crystal; space group; case; functional; result; lab value
Eu2SiO4; Pnma; -; HSE; theoretical smallest direct band-gap energy E_g,dir 2.19 eV; Eu2SiO4 (P21/c): band gap 2.5 eV (295 K, optical absorption edge)
Ca₃MgSe₄; P4/mmm; -; HSE; "theoretical smallest direct band-gap energy E_g,dir 2.95 eV; theoretical band gap with SOC 2.80 eV"; -
Ge5Te4S; Imm2; -; HSE; "theoretical smallest direct band-gap energy E_g,dir 0.68 eV; theoretical band gap with SOC 0.47 eV"; -
CuMg₂GaS₄; Pmn2₁; -; HSE; theoretical smallest direct band-gap energy E_g,dir 3.08 eV; -
LiTiPtAl; F4̄3m; -; r²SCAN+rVV10; theoretical smallest direct band-gap energy E_g,dir 1.69 eV; -
BaSnO₂; Pbcm; -; r²SCANh; "theoretical smallest direct band-gap energy E_g,dir 1.41 eV; density 6.00 g/cm^3"; -
chalcopyrite CuInTe₂; -; -; HSE; "theoretical smallest direct band-gap energy E_g,dir 1.02 eV; theoretical band gap with SOC 0.77 eV"; band gap 0.95 eV, band gap 0.95 eV (chalcopyrite, 298 K)
BaLa₂F₈; P1̄; without spin polarization; PBE0; "theoretical smallest direct band-gap energy E_g,dir 10.21 eV; density 5.76 g/cm^3"; -
Bi2Si3O9; P63/m; -; HSE; "theoretical smallest direct band-gap energy E_g,dir 5.09 eV; theoretical band gap with SOC 4.79 eV"; -
RbAlO2; Fd-3m; -; HSE; theoretical smallest direct band-gap energy E_g,dir 5.14 eV; -
BaY₂ZnO₅; Pnma; -; HSE; theoretical smallest direct band-gap energy E_g,dir 4.72 eV; -
Hg4SiSe6; Cc; -; HSE; "theoretical smallest direct band-gap energy E_g,dir 0.75 eV; theoretical band gap with SOC 0.66 eV"; -